* monoclinic Ga2AlP3 [Cc], +0.75% [001] uniaxial strain: GFN1-xTB (tight binding) cell volume per atom 22.2 Å3/atom
* CsCl-type CaPd: DFT-PBE cell volume per atom 22.1 Å3/atom
* ScAu2 [Fd-3m]: SevenNet-l3i5 (machine-learned potential) cell volume per atom 19.7 Å3/atom
* CaGa4O7 [C2/c]: DFT-PBE cell volume per atom 14.0 Å3/atom [experiment: volume 13.36 Å³/atom (diffraction)]